First-principles data

HSE06 gives trigonal AgAlS₂ (P3m1) (+1.5% shear, axes [11̄00] and [0001]) a theoretical band-gap energy of 2.85 eV. Experiment gives unstrained AgAlS2 (chalcopyrite, I-42d) a band gap of 3.13 eV.
GGA-PBEsol predicts that CaPtFeGe2 (I-4m2) (on the lattice of CaCuFeGe2) has a ⟨dNN⟩ of 2.552 Å and a mean distance between the platinum site and the 4 closest atoms of 2.406 Å.
LDA+U gives tetragonal ordered SrZr₀.₅Ti₀.₅O₃ (P4/mmm) a theoretical lowest direct bandgap of 2.413 eV.
MACE-MPA-0 (machine-learned potential) gives tetragonal Al₄PNSb₂ (I4̄2m) an enthalpy of formation of -0.38 eV per atom.
vdW-DF-cx predicts that rhombohedral Na₄ZnSb₂ (R3̄m) (remark: doubtful: it includes the strain energy of another functional's geometry) has an enthalpy of formation of -0.31 eV per atom.
GGA-PBEsol gives orthorhombic IrPb (Cmcm) a mean atomic volume of 20.7 Å³/atom. Experiment gives IrPb (P63/mmc) a volume of 19.21 Å³/atom (diffraction).
r²SCAN predicts that rhombohedral TlAgMnSnI₆ (R3) has a maximum spin magnetic moment on a single atom of 4.475 Bohr magnetons.
OFR2 predicts that triclinic AgAuGa₂Se₈ (P1̄) (remark: doubtful: it includes the strain energy of another functional's geometry) has an enthalpy of formation of -0.19 eV per atom.
HSE06 predicts that triclinic GaSe₂ (P1) (+1.6% [100] uniaxial strain) has a theoretical lowest direct bandgap of 1.560 eV and a hole effective mass (harmonic mean over directions) of 0.875 m0.
HSE06 gives rhombohedral In₂Li₂SrP₂ (R3̄m) (remark: doubtful: it includes the strain energy of another functional's geometry) an enthalpy of formation of -0.54 eV per atom.
HSE06+D3 gives rhombohedral Bi2Se3 (R-3m) a mean atomic volume of 29.1 Å³/atom. Experiment gives it a volume of 28.38 Å³/atom (diffraction).
rev-vdW-DF2 predicts that hexagonal In₃AuAl₃Ge₂ (P6̄2m) (+1.2% (101̄0) biaxial strain) has a near-Fermi-level density of states (DOS, window half-width ≈ 0.2 eV) of 0.393 states/eV per atom.
GGA-PBEsol gives rhombohedral Ca₃SeO₆ (R3̄) a hole effective mass (harmonic mean over directions) of 2.243 m0, a Voigt–Reuss–Hill shear modulus of 56.92 GPa, a VRH-averaged elastic modulus E of 147.5 GPa, a C11 of 223.3 GPa and a C12 of 84.46 GPa.
PET-OMat-S (machine-learned potential) gives Ag2CoSnS4 (I-4) an enthalpy of formation of -0.25 eV per atom.
GGA-PBEsol gives monoclinic ordered HfMo₀.₅W₀.₅O₅ (Pm) (+1% biaxial strain in (001), no Poisson relaxation) (remark: doubtful) a me* of 0.84 m0.
LDA gives thortveitite-type Zn₂V₂O₇ a theoretical lowest direct bandgap of 2.563 eV.